formula  symmetry  system  functional  remark  result  experimental value
wurtzite Si₀.₅Ge₀.₅  -  -  MS2  doubtful: it includes the strain energy of another functional's geometry  ΔHf 0.06 eV atom⁻¹  -
Ta₃Nb₂VN₆  P6̄, #174  -1% uniaxial strain along [0001]  PBE  -  electronic DOS in a window of about ±0.4 eV centered on the Fermi energy 0.164 states/eV per atom; total energy per atom referenced to zero strain 2.087 meV per atom; σ_uniaxial (tensile > 0) -5.903 GPa  -
ordered Cd₀.₆Hg₀.₄S₀.₆Se₀.₄  R3m, #160  -0.5% biaxial strain in the (0001) plane  PBEsol+D3  doubtful: so small a gap may close between the k-points  theoretical band gap 0.08 eV  -
CePbAl₂O₆  R32, #155  -1.2% biaxial strain in the (0001) plane  SevenNet-l3i5 (machine-learned potential)  -  volume 10.9 Å³ per atom  -
NiAs-type PtSn  P6₃/mmc, #194  -  PBEsol  -  N(EF) 0.368 states/eV per atom; average Fermi velocity 9.801 10⁵ m/s  -
ordered PtSn₀.₅Si₀.₅  Pmn2₁, #31  -2% biaxial strain in the (001) plane  PBEsol  -  electronic DOS in a window of about ±0.2 eV centered on the Fermi energy 0.269 states/eV per atom; average in-plane normal stress (+ tensile, − compressive) -5.116 GPa  -
Mn₂PCl  P3m1, #156  spins ferromagnetic  TPSS  -  net magnetic moment μ 1.71 μ_B/atom  -
fluorite-type magnesium difluoride  -  -  PBEsol  -  ΔHf -3.39 eV atom⁻¹  MgF2 (sellaite, P42/mnm): formation enthalpy -1124.2 kJ/mol (298.15 K)
CoCu  P6̄m2, #187  -2.4% biaxial strain in the (11-20) plane  MEAM (force field)  -  total energy per atom referenced to zero strain 12.02 meV per atom; average in-plane normal stress (+ tensile, − compressive) -6.866 GPa  -
ordered Sn₀.₇₅Si₀.₂₅C  P4̄3m, #215  +2.4% biaxial strain in the (001) plane, other dimensions held  PBE  -  εs 14.4  -
NaLi4VO4  Pmmn  -  PBE+U  -  net magnetic moment μ 0.20 μ_B/atom  -
CsLiSnN2  P-4m2  +0.5% biaxial strain in the (001) plane  r2SCAN  -  theoretical band gap 0.85 eV  -
Zn3SSeTe  P3m1  -  PET-OMat-S (machine-learned potential)  without LO-TO splitting  highest Γ-point phonon frequency 286 1/cm  -
Zr₃GeO₈  C2/m, #12  -  PBEsol  -  ΔHf -2.97 eV atom⁻¹  -
rubidium cadmium trifluoride  Pm3̄m, #221  -1.5% biaxial strain in the (110) plane  r2SCAN  doubtful  harmonic average of the effective mass of holes over crystal directions 1.014 m₀  -
AgGaSn  I4mm, #107  +2% biaxial strain in the (001) plane  MACE-MPA-0 (machine-learned potential)  -  total energy per atom referenced to zero strain 2.030 meV per atom; average in-plane normal stress (+ tensile, − compressive) 0.700 GPa  -
NaTaSeS  P-6m2  -  MS2  -  electron effective mass m* 0.48 m₀  -
Rh3Ge  Pm-3m  -  LDA  without LO-TO splitting  highest Γ-point phonon frequency 243 1/cm  -
BiInSe₂Te  R3m, #160  -  HSE06@PBE  -  theoretical direct band gap 0.864 eV  -
AgNiCuAl  P4mm, #99  -  LAK  doubtful  average Fermi velocity 6.647 10⁵ m/s  -
ordered Sn₀.₅Si₀.₂₅Ge₀.₂₅O₂  Immm, #71  -2.25% biaxial strain in the (001) plane, other dimensions held  HSE06@PBE  -  theoretical band gap 4.01 eV  -
K₂GeAs₂  Ibam, #72  -  PBE  -  volume 31.9 Å³ per atom  volume 30.58 Å³/atom (diffraction)
hexagonal cadmium(II) selenide  -  -  PBE  -  theoretical band gap 0.52 eV  band gap 1.74 eV (300 K)
NaAgClBr  R3m, #160  +3% biaxial strain in the (0001) plane  MACE-MPA-0 (machine-learned potential)  -  softest optical mode frequency at q = 0 (negative if unstable) 34.18 1/cm  -
ordered InHf₀.₅Zr₀.₅Si  P3̄m1, #164  at 2 GPa  PBE  -  theoretical band gap 0.00 eV  -
InGa₂N₂As  Cm, #8  -  r2SCAN  -  theoretical density 6.184 g cm⁻³; mean nearest-neighbour distance 2.073 Å; cell parameter a 11.61 Å; unit cell dimension b 3.566 Å; unit-cell edge length c 5.086 Å; ∠(a, c) of the conventional cell 114.4 degrees  -
ordered InSb₀.₁P₀.₃As₀.₆  P1, #1  +3% shear strain between [001] and [100]  PBEsol  -  mean nearest-neighbour distance 2.595 Å; distance from indium to the closest atom in its first coordination shell 2.549 Å; longest In–X distance (X = first-shell neighbor) 2.784 Å  -
Pb4SeSTe2  P2/m  -  PBEsol  -  cell parameter a 7.613 Å; unit cell dimension b 4.400 Å; unit-cell edge length c 7.620 Å; theoretical density 8.249 g cm⁻³; mean nearest-neighbour distance 3.055 Å; ∠(a, c) of the conventional cell 109.5 degrees  -
AlNi  P4/mmm, #123  on the lattice of AlCu  SevenNet-l3i5 (machine-learned potential)  doubtful: it relaxed to a cell whose proportions differ from the given one's by over 8%  C44 33.46 GPa; ν_VRH 0.338; vL (polycrystal) 5.387 km s⁻¹; transverse elastic wave velocity in the polycrystal 2.668 km s⁻¹; Debye characteristic temperature from elastic data 375.0 K  unstrained AlNi (Pm-3m): Poisson's ratio 0.318 (ultrasonic pulse-echo)
Ru₇Pt₃  Amm2, #38  -  PET-MAD-S 1.6 (machine-learned potential)  -  ΔHf 0.04 eV atom⁻¹  -
proustite (silver orthothioarsenite)  -  -3% uniaxial strain along [0001]  HSE06@PBE  -  theoretical band gap 1.72 eV  unstrained Ag3AsS3 (R3c): band gap 2.0 eV (approximate)
defect chalcopyrite CdIn2Te4  I-4  -  PBE0@PBE  -  theoretical direct band gap 2.159 eV  smallest direct gap 1.25 eV (293 K, unpolarized, optical absorption)